Computed values

formula  space group  case  method  remark  result  observed
Pt6CoFe  I4/mmm  -  SevenNet-0 (machine-learned potential)  -  Voigt–Reuss–Hill shear modulus 54.11 GPa; Young's modulus E in the Hill approximation 145.3 GPa; C11 218.6 GPa; C12 148.7 GPa; C13 130.4 GPa; C33 160.8 GPa  -
ordered ZrNBr0.25Cl0.25I0.5  Fmm2  -  rev-vdW-DF2  -  cell volume per atom 23 A^3/atom  -
MnAg2BaS4  I222  -  DFT-r2SCAN  -  density of states within about 0.2 eV of the Fermi energy 0.410 states/eV per atom; spin polarization around the Fermi energy 74.13 %; maximum spin magnetic moment on a single atom 3.524 μB  -
SnCdS2  Pmmm  -  DFT-PBEsol  -  cell volume per atom 22 A^3/atom  -
As3N5  C2/c  at 10 GPa  HSE12  doubtful: the cell's symmetry or starting geometry may have kept it from a lower structure  calculated min. direct gap 3.302 eV  -
HfNbCPb  P-3m1  -  DFT-r2SCAN  -  formation energy -0.6 eV per atom  -
MgSnPAs  I212121  -  r2SCANh  -  calculated bandgap energy 1.8 eV  -
AlCuCo  I4mm  -  MACE-MPA-0 (machine-learned potential)  -  lowest zone-center optical phonon frequency (negative if imaginary) 178.0 cm-1  -
C20F18  C2  -  r2SCAN+D4  doubtful  electron effective mass 8.70 mₑ  -
HfIn2Cl6  P-3m1  -  DFT-HSE06  -  calculated bandgap energy 3.8 eV  -
ζ-Fe2N-type CV2  -  +2% uniaxial strain along [100]  PET-OMAD-S (machine-learned potential)  -  cell volume per atom 11 A^3/atom  unstrained CV2 (Pbcn): volume = 10.99 Å³/atom (diffraction)
GaCoRuZr  F-43m  -  DFT-PBEsol  -  density of states within about 0.2 eV of the Fermi energy 0.148 states/eV per atom; Voigt–Reuss–Hill shear modulus 90.36 GPa; Young's modulus E in the Hill approximation 235.8 GPa; C11 317.5 GPa; C12 143.6 GPa; C44 92.69 GPa  -